Relaxed structures from a DFT study of Mn on As's site in As2Se3 (C2/m)

They can include metastable forms and reference structures, such as a clean host or a free molecule. Learned potentials proposed many of the starting structures, and made any amorphous part.

A periodic cell (As19MnSe30, charge -4, net moment 4 μB), relaxed in HSE06:
50
Lattice="-0.8078 0 9.4708 6.8407 -9.333 0.0162 6.8407 9.333 0.0162" pbc="T T T"
Se 5.112 -1.904 0.193
Se 11.803 -0.045 0.231
Se 5.047 1.977 0.207
Se 4.997 -5.598 0.311
Se 4.91 5.748 0.44
As 2.845 -1.858 1.115
As 9.455 -3.767 1.273
As 2.819 1.738 1.343
As 9.671 3.694 1.503
As 9.254 0.239 1.565
Se 7.016 0.272 2.696
Se 7.251 -7.602 2.812
Se 7.025 3.957 2.78
Se 7.065 -3.924 2.941
Se 7.25 7.498 2.861
Se 10.379 1.878 2.984
Se 3.708 0.007 3.111
Se 3.581 -3.819 3.224
Se 3.544 3.733 3.177
Se 10.141 -1.786 3.267
As 1.516 -0.053 4.097
As 8.232 -5.768 4.188
As 7.478 2.032 4.223
As 8.212 5.637 4.177
As 8.123 -2.252 4.368
As 5.169 1.977 5.188
As 4.7 5.676 5.194
As 4.706 -5.768 5.401
As 11.495 -0.048 5.419
As 5.108 -2.036 5.463
Se 9.262 -3.712 6.077
Se 2.85 -1.871 6.158
Se 9.295 0.047 6.348
Se 9.347 3.721 6.34
Se 2.378 1.842 6.485
Se 5.704 3.929 6.59
Se 5.688 7.438 6.617
Se 5.694 -7.589 6.724
Se 5.85 -4.031 6.674
Se 5.861 0.25 6.688
Mn 3.542 0.004 7.969
As 3.143 3.475 8.049
As 3.367 -3.828 8.15
As 10.07 1.703 8.205
As 10.07 -1.853 8.391
Se 7.948 5.745 9.058
Se 7.763 -1.986 9.188
Se 1.164 -0.017 9.232
Se 7.815 1.906 9.222
Se 7.816 -5.658 9.272

A periodic cell (As19MnSe30, charge +4, net moment 2 μB), relaxed in HSE06:
50
Lattice="-0.8078 0 9.4708 6.8407 -9.333 0.0162 6.8407 9.333 0.0162" pbc="T T T"
Se 5.045 -1.794 0.21
Se 5.049 1.796 0.211
Se 5.015 -5.611 0.304
Se 11.818 -0.001 0.287
Se 5.019 5.613 0.304
As 9.558 -3.698 1.314
As 2.775 -1.873 1.332
As 9.508 -0.001 1.327
As 2.779 1.871 1.337
As 9.555 3.7 1.312
Se 7.129 -7.472 2.608
Se 7.045 -3.756 2.605
Se 7.001 -0.002 2.643
Se 7.039 3.751 2.607
Se 7.123 7.469 2.606
Se 3.404 -3.728 3.19
Se 10.169 -1.871 3.202
Se 10.168 1.868 3.195
Se 3.406 3.723 3.196
Se 3.405 -0.003 3.285
As 7.985 -5.615 4.003
As 7.91 -1.886 3.98
As 1.136 -0.004 3.994
As 7.91 1.881 3.979
As 7.983 5.611 3.998
As 4.832 -1.907 5.427
As 4.832 1.907 5.427
As 4.887 -5.605 5.492
As 11.734 0.002 5.511
As 4.888 5.608 5.494
Se 9.491 -3.781 6.337
Se 9.491 3.78 6.337
Se 2.646 -1.802 6.438
Se 9.482 -0.001 6.352
Se 2.646 1.799 6.438
Se 5.795 -3.726 6.829
Se 5.796 3.727 6.83
Se 5.801 -7.474 6.863
Se 5.627 -0.001 6.851
Se 5.799 7.479 6.867
Mn 3.408 0 8.086
As 3.375 -3.771 8.19
As 10.177 -1.85 8.171
As 10.176 1.849 8.173
As 3.379 3.771 8.191
Se 7.87 -1.892 9.216
Se 1.19 0.003 9.211
Se 7.869 1.882 9.214
Se 7.92 5.663 9.246
Se 7.923 -5.668 9.255

A periodic cell (As19MnSe30, charge +2, net moment 2 μB), relaxed in HSE06:
50
Lattice="-0.8078 0 9.4708 6.8407 -9.333 0.0162 6.8407 9.333 0.0162" pbc="T T T"
Se 5.038 -1.779 0.192
Se 5.042 1.781 0.189
Se 5.015 -5.578 0.306
Se 11.842 0 0.332
Se 5.02 5.578 0.299
As 9.573 -3.712 1.322
As 2.778 -1.856 1.317
As 2.78 1.856 1.319
As 9.568 3.716 1.323
As 9.554 0.002 1.352
Se 7.126 -7.463 2.655
Se 7.062 -3.754 2.682
Se 7.035 -0.001 2.695
Se 7.054 3.75 2.68
Se 7.123 7.461 2.655
Se 10.219 -1.869 3.242
Se 3.438 -0.006 3.249
Se 10.217 1.87 3.235
Se 3.442 -3.744 3.274
Se 3.449 3.74 3.284
As 7.967 -1.882 4.032
As 1.177 -0.002 4.003
As 7.964 1.88 4.03
As 8.034 -5.628 4.058
As 8.029 5.623 4.052
As 4.776 1.921 5.349
As 4.82 -5.618 5.429
As 4.777 -1.923 5.353
As 4.812 5.618 5.421
As 11.683 0.003 5.47
Se 9.446 -3.74 6.363
Se 2.606 -1.796 6.393
Se 9.461 0.002 6.386
Se 2.606 1.79 6.391
Se 9.45 3.741 6.363
Se 5.777 -3.732 6.733
Se 5.775 3.732 6.726
Se 5.778 -7.472 6.801
Se 5.583 -0.003 6.79
Se 5.774 7.474 6.796
Mn 3.395 -0.001 8.05
As 3.356 -3.771 8.181
As 10.184 -1.85 8.192
As 10.184 1.848 8.195
As 3.36 3.769 8.179
Se 7.926 -5.632 9.231
Se 7.89 -1.89 9.236
Se 1.187 0.001 9.211
Se 7.89 1.881 9.233
Se 7.922 5.629 9.225

A periodic cell (As19MnSe30, charge -3, net moment 3 μB), relaxed in HSE06:
50
Lattice="-0.8078 0 9.4708 6.8407 -9.333 0.0162 6.8407 9.333 0.0162" pbc="T T T"
Se 5.026 -1.792 0.043
Se 5.023 1.798 0.039
Se 4.989 -5.667 0.29
Se 11.81 0 0.282
Se 4.989 5.653 0.27
As 2.765 -1.835 1.222
As 2.755 1.827 1.229
As 9.672 -3.555 1.411
As 9.666 3.565 1.422
As 9.74 0.001 1.682
Se 7.335 -7.489 2.844
Se 7.015 -0.001 2.763
Se 7.039 3.788 2.845
Se 7.335 7.485 2.846
Se 7.056 -3.791 2.863
Se 10.472 -1.838 3.099
Se 10.446 1.833 3.113
Se 3.757 -0.003 3.204
Se 3.634 -3.762 3.29
Se 3.641 3.753 3.299
As 1.566 0 4.115
As 8.296 -5.631 4.232
As 8.289 5.629 4.217
As 7.541 -1.884 4.274
As 7.498 1.886 4.264
As 5.135 -1.896 5.185
As 5.077 1.896 5.177
As 4.676 -5.616 5.341
As 4.667 5.616 5.333
As 11.393 0 5.44
Se 9.299 -3.713 6.262
Se 9.31 3.72 6.277
Se 2.435 -1.809 6.417
Se 9.199 -0.001 6.399
Se 2.439 1.799 6.414
Se 5.776 -3.778 6.646
Se 5.76 3.773 6.634
Se 5.66 -7.516 6.67
Se 5.765 0.003 6.652
Se 5.649 7.515 6.675
Mn 3.317 -0.004 7.935
As 3.207 -3.581 8.017
As 3.21 3.585 8.031
As 10.069 -1.858 8.247
As 10.078 1.874 8.256
Se 7.88 -5.748 9.23
Se 7.882 5.738 9.229
Se 7.851 -1.978 9.262
Se 1.017 -0.003 9.324
Se 7.86 1.975 9.262

A periodic cell (As19MnSe30, charge -4, net moment 2 μB), relaxed in HSE06:
50
Lattice="-0.8078 0 9.4708 6.8407 -9.333 0.0162 6.8407 9.333 0.0162" pbc="T T T"
Se 5.015 -1.772 0.045
Se 11.873 0 0.186
Se 5 -5.697 0.282
Se 5.005 5.701 0.282
As 2.807 -1.852 1.247
As 2.816 1.837 1.227
As 9.673 -3.573 1.406
As 9.672 3.568 1.409
As 9.727 0 1.748
Se 7.354 -7.522 2.778
Se 7.152 0.001 2.844
Se 7.312 7.532 2.813
Se 7.056 -3.778 2.896
Se 7.05 3.785 2.889
Se 10.512 -1.824 3.123
Se 3.807 -0.014 3.143
Se 10.517 1.824 3.122
Se 3.613 -3.752 3.261
Se 3.62 3.749 3.26
As 1.613 0.003 4.05
As 8.276 -5.627 4.189
As 8.26 5.629 4.177
As 7.618 -1.903 4.378
As 7.602 1.903 4.378
As 5.205 -1.909 5.186
As 5.179 1.915 5.157
As 4.613 -5.604 5.335
As 4.609 5.612 5.321
As 11.223 -0.002 5.391
Se 9.245 -3.776 6.258
Se 9.25 3.774 6.267
Se 9.065 0 6.425
Se 2.407 -1.74 6.49
Se 2.399 1.751 6.474
Se 5.587 -7.521 6.591
Se 5.769 3.803 6.625
Se 5.581 7.52 6.599
Se 5.777 -3.801 6.655
Se 5.539 0.009 6.773
As 3.155 -3.53 7.993
Mn 3.358 -0.012 7.96
As 3.162 3.519 7.96
As 10.081 -1.85 8.291
As 10.081 1.85 8.284
Se 1.233 -0.009 9.206
Se 7.884 -5.724 9.258
Se 7.843 -1.971 9.293
Se 7.847 1.966 9.288
Se 7.87 5.715 9.259
Se 4.245 1.761 9.478

A periodic cell (As19MnSe30, charge -4, net moment 4 μB), relaxed in HSE06:
50
Lattice="-0.8078 0 9.4708 6.8407 -9.333 0.0162 6.8407 9.333 0.0162" pbc="T T T"
Se 5.012 1.792 0.022
Se 5.024 -1.801 0.066
Se 11.865 0.006 0.186
Se 5.008 -5.706 0.279
Se 5.018 5.701 0.268
As 2.758 -1.83 1.241
As 2.741 1.817 1.224
As 9.694 -3.557 1.426
As 9.681 3.558 1.414
As 9.689 0.003 1.719
Se 7.143 0.006 2.799
Se 7.328 7.507 2.849
Se 7.341 -7.512 2.855
Se 7.077 -3.799 2.89
Se 7.049 3.81 2.876
Se 10.523 -1.82 3.093
Se 3.787 -0.008 3.13
Se 10.495 1.827 3.103
Se 3.614 -3.75 3.263
Se 3.637 3.738 3.289
As 1.609 -0.004 4.083
As 8.309 -5.631 4.244
As 8.281 5.62 4.212
As 7.619 -1.919 4.327
As 7.58 1.921 4.322
As 5.23 -1.909 5.151
As 5.184 1.889 5.154
As 4.613 -5.602 5.334
As 4.616 5.601 5.321
As 11.316 0 5.428
Se 9.247 -3.746 6.245
Se 9.254 3.76 6.264
Se 9.147 0.001 6.401
Se 2.356 1.779 6.446
Se 2.405 -1.766 6.457
Se 5.611 -7.495 6.637
Se 5.784 -3.79 6.626
Se 5.753 3.783 6.618
Se 5.605 7.499 6.64
Se 5.748 -0.011 6.674
Mn 3.329 0.001 7.935
As 3.167 -3.53 8.01
As 3.141 3.542 7.983
As 10.094 -1.84 8.285
As 10.082 1.846 8.269
Se 7.842 -5.739 9.244
Se 7.856 5.737 9.239
Se 7.849 -1.976 9.308
Se 1.013 -0.002 9.332
Se 7.841 1.962 9.294

A periodic cell (As19MnSe30, charge -1, net moment 5 μB), relaxed in DD-RSH-CAM:
50
Lattice="-0.8078 0 9.4708 6.8407 -9.333 0.0162 6.8407 9.333 0.0162" pbc="T T T"
Se 4.996 -5.628 0.301
Se 5.049 -1.917 0.31
Se 11.798 0.001 0.34
Se 5.05 1.917 0.311
Se 4.996 5.628 0.301
As 9.541 -3.747 1.342
As 2.748 -1.826 1.289
As 9.503 0.001 1.299
As 2.748 1.827 1.288
As 9.541 3.748 1.341
Se 7.086 -3.771 2.73
Se 7.036 -0.001 2.718
Se 7.087 3.77 2.73
Se 7.142 -7.465 2.811
Se 7.142 7.463 2.812
Se 3.48 -3.79 3.247
Se 10.245 -1.849 3.198
Se 3.519 -0.001 3.219
Se 10.245 1.846 3.198
Se 3.479 3.787 3.245
As 8.009 -1.881 4.054
As 1.29 -0.002 4.119
As 8.009 1.878 4.053
As 8.108 -5.605 4.159
As 8.109 5.603 4.16
As 4.792 -1.897 5.319
As 4.793 1.896 5.32
As 4.78 -5.608 5.391
As 11.649 -0.001 5.448
As 4.781 5.608 5.391
Se 2.592 -1.892 6.249
Se 2.593 1.892 6.249
Se 9.415 -3.702 6.313
Se 9.416 -0.001 6.304
Se 9.414 3.701 6.313
Se 5.78 -3.738 6.716
Se 5.719 -0.001 6.665
Se 5.778 3.737 6.717
Se 5.768 -7.472 6.772
Se 5.769 7.47 6.771
Mn 3.388 -0.001 8.08
As 3.384 -3.719 8.221
As 10.149 -1.864 8.177
As 10.15 1.861 8.176
As 3.382 3.716 8.221
Se 7.899 -5.642 9.201
Se 7.854 -1.889 9.185
Se 7.854 1.885 9.186
Se 7.9 5.639 9.201
Se 1.009 -0.002 9.316

A periodic cell (As19MnSe30, charge -2, net moment 4 μB), relaxed in DD-RSH-CAM:
50
Lattice="-0.8078 0 9.4708 6.8407 -9.333 0.0162 6.8407 9.333 0.0162" pbc="T T T"
Se 5.086 1.918 0.243
Se 4.982 -5.607 0.31
Se 5.056 -1.928 0.268
Se 11.793 0.006 0.334
Se 5.011 5.69 0.311
As 9.567 -3.744 1.233
As 2.74 -1.839 1.204
As 2.804 1.835 1.323
As 9.537 0.093 1.448
As 9.56 3.598 1.452
Se 7 -0.005 2.743
Se 7.231 -7.448 2.815
Se 7.114 -3.761 2.823
Se 7.025 3.785 2.762
Se 7.173 7.48 2.866
Se 10.254 1.868 3.084
Se 3.604 0.026 3.223
Se 3.511 -3.812 3.317
Se 10.272 -1.796 3.263
Se 3.577 3.782 3.257
As 8.051 -1.891 4.129
As 1.376 0.013 4.132
As 8.214 -5.602 4.197
As 7.533 1.881 4.189
As 8.137 5.623 4.219
As 4.763 -1.946 5.24
As 4.972 1.881 5.205
As 4.747 5.624 5.321
As 4.723 -5.607 5.39
As 11.596 0.006 5.454
Se 9.391 -3.692 6.242
Se 2.577 -1.882 6.181
Se 9.367 0.034 6.337
Se 9.353 3.697 6.338
Se 2.566 1.882 6.361
Se 5.777 -3.763 6.649
Se 5.742 -0.023 6.608
Se 5.783 3.742 6.649
Se 5.756 7.485 6.711
Se 5.707 -7.466 6.803
Mn 3.417 -0.023 8.038
As 3.349 3.584 8.064
As 3.34 -3.768 8.239
As 10.155 -1.869 8.245
As 10.128 1.845 8.171
Se 7.882 5.74 9.146
Se 7.916 -5.651 9.209
Se 7.862 -1.955 9.167
Se 7.837 1.891 9.242
Se 1.05 0.028 9.322

A periodic cell (As19MnSe30, charge -3, net moment 5 μB), relaxed in DD-RSH-CAM with forces of up to 0.11 eV/Å left:
50
Lattice="-0.8078 0 9.4708 6.8407 -9.333 0.0162 6.8407 9.333 0.0162" pbc="T T T"
Se 5.062 -1.896 0.222
Se 5.048 1.908 0.18
Se 5.015 -5.595 0.272
Se 11.828 0.005 0.308
Se 5.022 5.7 0.333
As 2.764 -1.849 1.198
As 9.57 -3.706 1.276
As 2.806 1.837 1.306
As 9.619 3.563 1.448
As 9.588 0.126 1.468
Se 6.996 0.014 2.673
Se 7.046 3.808 2.745
Se 7.13 -3.742 2.823
Se 7.279 -7.468 2.926
Se 7.21 7.474 2.893
Se 10.375 1.87 3.032
Se 3.677 -0.003 3.204
Se 3.549 -3.818 3.327
Se 10.252 -1.759 3.278
Se 3.624 3.759 3.299
As 7.99 -1.869 4.077
As 1.467 -0.012 4.161
As 7.354 1.879 4.219
As 8.162 5.596 4.213
As 8.309 -5.67 4.343
As 4.967 1.87 5.075
As 4.8 -1.936 5.225
As 4.736 5.609 5.308
As 4.688 -5.606 5.387
As 11.556 -0.012 5.473
Se 9.375 -3.672 6.231
Se 2.622 -1.862 6.186
Se 9.343 0.026 6.378
Se 9.333 3.702 6.353
Se 2.27 1.894 6.46
Se 5.788 -3.778 6.636
Se 5.714 -0.009 6.581
Se 5.713 3.715 6.615
Se 5.762 7.485 6.725
Se 5.662 -7.483 6.811
Mn 3.414 0.003 7.988
As 3.235 3.567 7.987
As 10.129 1.834 8.126
As 3.367 -3.764 8.225
As 10.193 -1.873 8.292
Se 7.907 5.775 9.12
Se 7.874 -1.976 9.19
Se 7.877 -5.619 9.298
Se 1.066 0.02 9.326
Se 7.834 1.901 9.251

A periodic cell (As19MnSe30, charge +4), relaxed in DD-RSH-CAM with forces of up to 0.10 eV/Å left:
50
Lattice="-0.8078 0 9.4708 6.8407 -9.333 0.0162 6.8407 9.333 0.0162" pbc="T T T"
Se 5.048 -1.803 0.234
Se 5.043 1.765 0.181
Se 5.017 -5.64 0.289
Se 11.828 0.005 0.253
Se 5.015 5.639 0.251
As 9.549 -3.734 1.323
As 2.779 -1.839 1.297
As 9.502 -0.019 1.31
As 2.783 1.841 1.298
As 9.538 3.702 1.323
Se 7.12 -7.489 2.636
Se 7.07 -3.783 2.625
Se 7.041 -0.004 2.622
Se 7.047 3.758 2.585
Se 7.117 7.493 2.597
Se 3.383 -3.681 3.162
Se 10.195 -1.881 3.185
Se 10.182 1.894 3.167
Se 3.418 3.65 3.194
Se 3.397 -0.041 3.272
As 8.002 -5.636 4.05
As 7.938 -1.896 3.997
As 1.127 -0.006 4.028
As 7.92 1.882 3.983
As 7.958 5.615 3.997
As 4.887 -5.554 5.478
As 4.887 -1.846 5.516
As 11.715 0.022 5.474
As 4.886 1.876 5.462
As 4.892 5.603 5.46
Se 9.486 -3.768 6.284
Se 9.455 0.036 6.274
Se 9.483 3.821 6.315
Se 2.675 1.758 6.412
Se 2.673 -1.756 6.505
Se 5.76 -7.454 6.867
Se 5.795 -3.715 6.905
Se 5.684 0.02 6.949
Se 5.786 3.746 6.871
Se 5.752 7.488 6.869
As 10.168 -1.867 8.147
Mn 3.412 -0.015 8.109
As 3.373 3.717 8.145
As 3.37 -3.734 8.204
As 10.168 1.855 8.16
Se 7.849 -1.919 9.249
Se 1.162 -0.016 9.219
Se 7.851 1.873 9.236
Se 7.89 5.715 9.248
Se 7.891 -5.717 9.259

A periodic cell (As19MnSe30, charge +4, net moment 4 μB), relaxed in DD-RSH-CAM:
50
Lattice="-0.8078 0 9.4708 6.8407 -9.333 0.0162 6.8407 9.333 0.0162" pbc="T T T"
Se 1.84 0.011 0.019
Se 4.975 -5.698 0.248
Se 11.79 0 0.232
Se 4.976 5.68 0.212
Se 5.052 -2.002 0.324
Se 5.057 2.012 0.309
As 9.44 -0.003 1.177
As 9.496 -3.7 1.3
As 9.49 3.712 1.283
As 2.753 -1.884 1.401
As 2.776 1.88 1.422
Se 7.031 0.007 2.517
Se 7.063 -3.759 2.645
Se 7.039 3.759 2.623
Se 7.192 7.454 2.739
Se 7.216 -7.463 2.771
Se 10.177 -1.776 3.018
Se 10.159 1.832 3.008
Se 3.402 -3.846 3.22
Se 3.501 -0.038 3.264
Se 3.432 3.841 3.263
As 7.946 -1.83 3.942
As 7.931 1.848 3.935
As 8.042 -5.55 4.139
As 1.26 -0.012 4.138
As 8.01 5.549 4.103
As 4.907 5.612 5.445
As 4.937 -5.62 5.476
As 4.925 -1.885 5.489
As 11.76 0.007 5.486
As 4.892 1.858 5.459
Se 9.49 -3.621 6.214
Se 9.475 0.017 6.232
Se 9.512 3.64 6.231
Se 2.653 1.84 6.328
Se 2.674 -1.903 6.36
Se 5.757 -7.497 6.925
Se 5.801 -3.767 6.895
Se 5.775 -0.005 6.861
Se 5.776 3.751 6.85
Se 5.749 7.5 6.904
As 10.131 -1.874 8.102
As 10.12 1.882 8.107
As 3.349 -3.708 8.221
Mn 3.387 -0.003 8.173
As 3.34 3.717 8.209
Se 7.797 -1.955 9.127
Se 7.787 1.95 9.107
Se 7.863 5.759 9.25
Se 7.87 -5.754 9.303

A periodic cell (As19MnSe30, charge +2), relaxed in DD-RSH-CAM:
50
Lattice="-0.8078 0 9.4708 6.8407 -9.333 0.0162 6.8407 9.333 0.0162" pbc="T T T"
Se 5.048 1.839 0.144
Se 5.053 -1.769 0.2
Se 5 -5.571 0.315
Se 11.796 0 0.315
Se 5.002 5.619 0.283
As 9.556 -3.718 1.35
As 2.783 -1.853 1.304
As 9.494 -0.002 1.313
As 2.788 1.832 1.317
As 9.54 3.726 1.319
Se 7.05 3.754 2.645
Se 7.149 -7.493 2.68
Se 7.06 -3.78 2.669
Se 6.986 -0.009 2.675
Se 7.125 7.449 2.672
Se 3.438 -3.774 3.242
Se 10.195 -1.849 3.212
Se 10.19 1.846 3.169
Se 3.457 -0.042 3.275
Se 3.45 3.718 3.275
As 7.938 -1.889 4.026
As 7.934 1.871 4.004
As 8.034 -5.627 4.08
As 1.191 -0.03 4.053
As 8.029 5.596 4.066
As 4.786 -1.884 5.448
As 4.765 1.885 5.42
As 4.808 5.621 5.395
As 4.831 -5.598 5.456
As 11.696 0.023 5.474
Se 9.433 -3.703 6.293
Se 9.451 0.049 6.344
Se 2.59 -1.802 6.424
Se 2.58 1.803 6.44
Se 9.448 3.752 6.351
Se 5.767 -7.457 6.844
Se 5.755 -3.735 6.831
Se 5.733 3.751 6.767
Se 5.754 7.483 6.808
Se 5.555 0.004 6.921
Mn 3.37 0.016 8.083
As 3.365 -3.704 8.214
As 10.152 -1.864 8.169
As 10.159 1.881 8.184
As 3.34 3.73 8.188
Se 7.85 -1.963 9.217
Se 1.201 -0.007 9.189
Se 7.852 1.883 9.202
Se 7.895 5.637 9.235
Se 7.908 -5.688 9.274

A periodic cell (As19MnSe30, charge -4), relaxed in DD-RSH-CAM:
50
Lattice="-0.8078 0 9.4708 6.8407 -9.333 0.0162 6.8407 9.333 0.0162" pbc="T T T"
Se 5.086 1.672 0.024
Se 5.059 -1.944 0.076
Se 11.782 -0.026 0.211
Se 4.986 -5.603 0.258
Se 4.932 5.707 0.332
As 2.797 -1.851 1.139
As 9.502 -3.844 1.222
As 2.911 1.687 1.223
As 9.628 3.662 1.525
As 9.518 0.158 1.552
Se 7.313 -7.529 2.734
Se 7.131 0.081 2.839
Se 7.109 3.79 2.777
Se 7.196 7.524 2.788
Se 7.085 -3.838 2.924
Se 10.596 1.854 2.985
Se 3.695 -0.042 3.133
Se 3.621 3.738 3.115
Se 3.54 -3.77 3.255
Se 10.227 -1.843 3.274
As 8.303 -5.714 4.14
As 1.474 -0.003 4.052
As 8.142 5.647 4.118
As 8.059 -1.971 4.233
As 7.773 1.939 4.317
As 5.412 2.014 5.213
As 4.662 5.689 5.248
As 4.603 -5.581 5.391
As 11.436 0.021 5.389
As 4.603 -1.687 5.966
Se 9.286 -3.778 6.185
Se 9.221 0.034 6.306
Se 9.223 3.717 6.289
Se 2.271 -1.902 6.353
Se 2.556 1.683 6.411
Se 5.805 3.973 6.613
Se 5.627 7.507 6.649
Se 5.613 -7.473 6.715
Se 5.616 -3.841 6.859
Se 5.962 0.493 6.929
Mn 3.656 -0.25 7.729
As 3.278 3.386 7.942
As 3.22 -3.824 8.212
As 10.062 1.809 8.216
As 10.023 -1.902 8.283
Se 1.363 -0.064 9.034
Se 7.907 -5.722 9.185
Se 7.768 -1.973 9.203
Se 7.808 1.902 9.345
Se 7.791 5.634 9.276

A periodic cell (As19MnSe30, charge -4, net moment 4 μB), relaxed in DD-RSH-CAM:
50
Lattice="-0.8078 0 9.4708 6.8407 -9.333 0.0162 6.8407 9.333 0.0162" pbc="T T T"
Se 5.091 -1.923 0.221
Se 5.051 1.938 0.189
Se 4.993 -5.614 0.281
Se 11.777 -0.02 0.265
Se 4.966 5.722 0.361
As 2.798 -1.846 1.182
As 9.517 -3.774 1.27
As 2.818 1.794 1.329
As 9.444 0.155 1.512
As 9.641 3.638 1.486
Se 7.036 0.124 2.723
Se 7.095 -3.88 2.849
Se 7.042 3.876 2.758
Se 7.274 -7.519 2.864
Se 7.238 7.492 2.85
Se 10.42 1.868 2.994
Se 3.701 -0.012 3.142
Se 3.598 3.748 3.219
Se 3.557 -3.822 3.252
Se 10.198 -1.794 3.27
As 7.988 -2 4.101
As 1.494 -0.026 4.101
As 8.274 -5.674 4.239
As 7.498 1.955 4.225
As 8.174 5.605 4.158
As 5.153 1.91 5.154
As 4.707 5.654 5.319
As 4.717 -5.684 5.42
As 5.01 -1.961 5.385
As 11.515 -0.033 5.449
Se 9.313 -3.695 6.165
Se 2.764 -1.89 6.155
Se 9.292 0.021 6.331
Se 9.332 3.716 6.336
Se 2.355 1.858 6.447
Se 5.824 0.023 6.642
Se 5.734 3.762 6.631
Se 5.836 -3.931 6.701
Se 5.703 7.479 6.699
Se 5.673 -7.534 6.764
Mn 3.455 -0.008 7.983
As 3.207 3.522 7.977
As 3.361 -3.777 8.189
As 10.066 1.779 8.155
As 10.097 -1.871 8.327
Se 7.918 5.749 9.097
Se 7.794 -1.981 9.204
Se 7.805 1.888 9.242
Se 7.848 -5.653 9.277
Se 1.077 -0.007 9.302

A periodic cell (As19MnSe30, charge +4, net moment 2 μB), relaxed in DD-RSH-CAM:
50
Lattice="-0.8078 0 9.4708 6.8407 -9.333 0.0162 6.8407 9.333 0.0162" pbc="T T T"
Se 4.986 -5.662 0.27
Se 5.051 -1.975 0.282
Se 11.805 0.017 0.294
Se 5.048 1.972 0.287
Se 4.988 5.68 0.265
As 9.452 -0.003 1.248
As 9.509 -3.7 1.318
As 9.499 3.696 1.308
As 2.766 -1.883 1.354
As 2.776 1.885 1.354
Se 7.048 -3.774 2.609
Se 6.984 -0.008 2.558
Se 7.046 3.765 2.586
Se 7.211 7.467 2.738
Se 7.198 -7.475 2.762
Se 10.149 -1.825 3.129
Se 10.14 1.836 3.113
Se 3.417 -3.845 3.174
Se 3.516 -0.017 3.213
Se 3.43 3.823 3.19
As 7.884 1.859 3.943
As 7.893 -1.863 3.954
As 8.045 -5.569 4.085
As 1.298 -0.005 4.123
As 8.032 5.554 4.072
As 4.863 -1.888 5.436
As 4.867 1.887 5.432
As 4.892 -5.622 5.478
As 11.782 0.009 5.501
As 4.888 5.627 5.473
Se 9.49 -3.63 6.315
Se 2.63 -1.906 6.342
Se 9.517 0.019 6.281
Se 2.631 1.886 6.331
Se 9.49 3.649 6.309
Se 5.749 -0.001 6.799
Se 5.789 3.752 6.834
Se 5.784 -7.476 6.909
Se 5.778 -3.749 6.851
Se 5.787 7.489 6.897
Mn 3.384 0 8.118
As 3.354 -3.743 8.201
As 10.156 -1.858 8.157
As 10.154 1.857 8.161
As 3.363 3.742 8.202
Se 7.823 -1.91 9.138
Se 7.815 1.886 9.134
Se 7.892 -5.687 9.268
Se 7.878 5.684 9.258
Se 1.039 -0.006 9.419

A periodic cell (As19MnSe30, charge +4, net moment 4 μB), relaxed in DD-RSH-CAM:
50
Lattice="-0.8078 0 9.4708 6.8407 -9.333 0.0162 6.8407 9.333 0.0162" pbc="T T T"
Se 1.838 0.016 0.007
Se 4.986 5.654 0.24
Se 4.979 -5.672 0.253
Se 5.049 -1.987 0.298
Se 11.811 0.014 0.274
Se 5.056 1.979 0.279
As 9.457 0 1.208
As 9.51 -3.702 1.308
As 9.497 3.71 1.303
As 2.756 -1.883 1.387
As 2.788 1.876 1.407
Se 7.014 0.005 2.49
Se 7.053 -3.764 2.61
Se 7.04 3.752 2.607
Se 7.183 7.448 2.727
Se 7.217 -7.448 2.759
Se 10.159 -1.784 3.063
Se 10.152 1.816 3.052
Se 3.399 -3.86 3.232
Se 3.499 -0.027 3.263
Se 3.429 3.861 3.259
As 7.901 -1.838 3.916
As 7.903 1.839 3.925
As 8.034 -5.549 4.127
As 1.252 -0.017 4.113
As 8.002 5.552 4.096
As 4.873 1.88 5.426
As 4.93 -5.626 5.473
As 4.892 -1.881 5.456
As 11.761 0.001 5.521
As 4.928 5.632 5.472
Se 9.51 -3.612 6.26
Se 2.648 -1.903 6.337
Se 9.478 0.009 6.287
Se 2.636 1.877 6.302
Se 9.515 3.617 6.252
Se 5.745 0.003 6.825
Se 5.791 3.747 6.841
Se 5.763 -7.492 6.931
Se 5.793 -3.762 6.872
Se 5.782 7.501 6.922
As 10.149 -1.87 8.136
Mn 3.367 -0.002 8.137
As 10.136 1.868 8.137
As 3.366 -3.721 8.21
As 3.36 3.726 8.193
Se 7.816 -1.944 9.128
Se 7.798 1.931 9.123
Se 7.894 -5.736 9.299
Se 7.877 5.729 9.262

A periodic cell (As19MnSe30, charge +2, net moment 2 μB), relaxed in DD-RSH-CAM:
50
Lattice="-0.8078 0 9.4708 6.8407 -9.333 0.0162 6.8407 9.333 0.0162" pbc="T T T"
Se 4.993 -5.636 0.258
Se 5.044 -1.965 0.289
Se 11.836 0.007 0.289
Se 5.04 1.955 0.277
Se 5.003 5.63 0.254
As 9.534 -3.702 1.324
As 2.755 -1.865 1.339
As 9.52 0.005 1.255
As 9.524 3.707 1.312
As 2.763 1.856 1.352
Se 7.046 0 2.618
Se 7.071 -3.761 2.69
Se 7.053 3.753 2.696
Se 7.184 -7.459 2.793
Se 7.174 7.459 2.773
Se 10.219 -1.829 3.141
Se 10.213 1.842 3.138
Se 3.433 -3.798 3.245
Se 3.506 -0.02 3.225
Se 3.452 3.797 3.275
As 7.968 -1.855 4.001
As 7.968 1.852 4.004
As 1.277 -0.008 4.134
As 8.05 5.58 4.129
As 8.062 -5.579 4.15
As 4.84 -5.609 5.413
As 4.82 -1.872 5.386
As 4.799 1.876 5.362
As 4.828 5.612 5.405
As 11.722 -0.001 5.472
Se 9.45 -3.66 6.298
Se 2.593 -1.853 6.322
Se 9.461 -0.004 6.296
Se 2.584 1.858 6.309
Se 9.455 3.662 6.286
Se 5.716 0.002 6.748
Se 5.755 3.73 6.749
Se 5.775 -7.472 6.83
Se 5.761 -3.736 6.775
Se 5.778 7.476 6.827
As 10.173 -1.862 8.141
Mn 3.385 -0.002 8.11
As 10.166 1.863 8.136
As 3.359 -3.738 8.201
As 3.351 3.742 8.198
Se 7.858 -1.913 9.176
Se 7.849 1.902 9.164
Se 7.885 5.68 9.247
Se 7.894 -5.69 9.268
Se 1.025 0.006 9.394
